CuReO4 (I41cd): theory against experiment

Lattice constant c. Measurements give 7.773 Å (single crystal, single-crystal X-ray diffraction). Calculations give 7.529 Å with r2SCAN.

Lattice constant a. In the lab it is 13.697 Å (single crystal, single-crystal X-ray diffraction). Calculations give 13.78 Å with r2SCAN.

Bulk modulus. Experiment gives 26 GPa (295 K, synchrotron X-ray diffraction in a diamond anvil cell with helium). Calculations give 41.15 GPa with MACE-MPA-0+D3(BJ) (machine-learned potential), 44.31 GPa with PBEsol, 34.85 GPa with HSE06, 44.96 GPa with r2SCAN and 34.54 GPa with PBE0.